First-principles data

Formula  Space group  System  Theory  Remark  Static dielectric constant  observed
KLuSe2  P-3m1, #164  (10-10)-plane biaxial strain: -2%  DFT (PBEsol)  -  12  -
Rb4Li2BiSb  Amm2, #38  -  DFT (PBEsol)  doubtful  12  -
LaRhF6  R-3, #148  -  DFT (PBEsol)  -  6  -
Zr2Pt2GeSi  R3m, #160  -  DFT (PBEsol)  -  20  -
thorium nitride bromide (ThNBr)  P4/nmm, #129  -  DFT (PBEsol)  doubtful: it relaxed to a cell whose proportions differ from the given one's by over 8%  21  -
ScZn2SbSO5  P1, #1  -  DFT (PBEsol)  -  19  -
chalcopyrite ZnGeP2  I-42d  +1% biaxial strain in the (110) plane  r2SCAN meta-GGA  -  12  unstrained ZnGeP2 (chalcopyrite, I-42d): static permittivity 11.48
NaRhS2  P-3m1, #164  -  r2SCAN meta-GGA  -  12  -
In2Al4P5As  P3m1  on the lattice of Ga2Al4P5As  DFT (PBEsol)  -  11  -
KCa2InBr6  R3  -  DFT (PBEsol)  -  9  -
silver hexafluoroantimonate (AgSbF6)  R-3, #148  at 12 gigapascals  DFT (PBEsol)  doubtful  6  -
BaWSe4  I41/amd, #141  (001)-plane biaxial strain: -1%  r2SCAN meta-GGA  doubtful  10  -
Mg2SrO3  P-3m1, #164  -  DFT (PBEsol)  -  15  -
ZnSF  C2  -  DFT (PBEsol)  -  5  -
KNaLiVS4  I-4, #82  lattice parameters set to KNaLiVSe4 values  r2SCAN meta-GGA  -  13  -
AgZn2AlSe2S2  Fmm2, #42  -  r2SCAN meta-GGA  -  9  -
NaLi2N9  C2/m, #12  -  r2SCAN meta-GGA  -  9  -
HgAs2  Pna21, #33  -  r2SCAN meta-GGA  doubtful  21  -
Mg2Se3O  P21, #4  lattice parameters set to Mg2S3O values  r2SCAN meta-GGA  -  13  -
LiGaSeS  I212121, #24  ε_biax = +1.5% in the (001) plane, all other strains zero  r2SCAN meta-GGA  -  8  -
zinc telluride (ZnTe)  -  +1.5% shear deformation between [001] and [110]  DFT (PBEsol)  doubtful  11  unstrained ZnTe (F-43m): static permittivity 10.1
Cs2AuCuSe2  C2/m  -  r2SCAN meta-GGA  -  7  -
MgHfIrIn  F-43m  -  DFT (PBEsol)  doubtful  35  -
K5AuO2Se  P4/mmm, #123  -  DFT (PBEsol)  -  9  -
Cd2YAsO6  R3, #146  -  r2SCAN meta-GGA  -  20  -
K3H2F  Immm, #71  at 3 gigapascals  r2SCAN+D3(BJ)  -  5  -
Sr2CN2BrI  Cm, #8  -  DFT (PBEsol)  -  8  -
CsPdO6Br  P312, #149  -  DFT (PBEsol)  -  9  -
NaYSeTe  I212121, #24  (001)-plane biaxial strain: +1.6%  r2SCAN meta-GGA  -  11  -
lanthanum vanadate (LaVO4)  P4/nbm, #125  at 3 gigapascals  r2SCAN meta-GGA  -  15  -
Fr2TlGaCl6  Fm-3m, #225  -  r2SCAN meta-GGA  -  11  -
Cs2GeF2Cl4  I4/mmm, #139  -  r2SCAN+D3(BJ)  -  6  -